DFT results

Task: estimate the r²SCAN+D3(BJ)-ATM+SOC result for tetragonal Ca4BiTe2Br (I4/mmm) (at 0.5 GPa).
Answer: average volume per atom 31.2 Å³ per atom

Experimentally, ICl3 (P-1) has a volume of 29.24 Å³/atom (123 K, diffraction).
Task: estimate the r²SCAN+D3(BJ) result for ICl3 (P-1).
Answer: average volume per atom 30.2 Å³ per atom

Q: What does BEEF-vdW give for monoclinic NbW2S4Te2 (Cm)?
A: The average volume per atom is 22.2 Å³ per atom.

Q: What does GGA-PBEsol give for orthorhombic CoRh2Zn (Cmmm) (on the lattice of IrRh2Zn)?
A: The N(E) within ~0.2 eV of EF is 1.460 states/eV per atom, the Fermi velocity averaged over the Fermi surface is 2.634 10⁵ m/s, the spin polarization near the Fermi level is -26.41 % and the largest atomic spin magnetic moment is 1.603 μ_B.

Task: estimate the GGA-PBEsol result for rhombohedral ordered In0.5Ga0.5F3 (R-3) (remark: doubtful).
Answer: orientationally averaged effective hole mass (harmonic average) 3.310 mₑ and Poisson's ratio (Voigt–Reuss–Hill average) 0.075

Q: What does HISS+SOC give for SrMgC2O6 (R-3) (+1% biaxial strain in the (0001) plane)?
A: The computed band gap is 8.10 eV.

Q: What does r²SCAN give for rhombohedral copper aluminum telluride (R-3m)?
A: The N(E) within ~0.2 eV of EF is 0.409 states/eV per atom, the Fermi velocity averaged over the Fermi surface is 5.337 10⁵ m/s, the direction-averaged ωp is 4.036 eV, the basal-plane Drude plasma energy ħω_p is 3.945 eV, the free-carrier plasma energy in the c direction is 4.211 eV and the direction-averaged resistivity scaling figure of merit (ρ0λ) is 18.57 10⁻¹⁶ Ω m².

In experiments on CaTiO3 (Pnma), the volume is 11.18 Å³/atom (diffraction).
Task: estimate the SOGGA result for rhombohedral calcium titanium oxide (R-3).
Answer: average volume per atom 11.9 Å³ per atom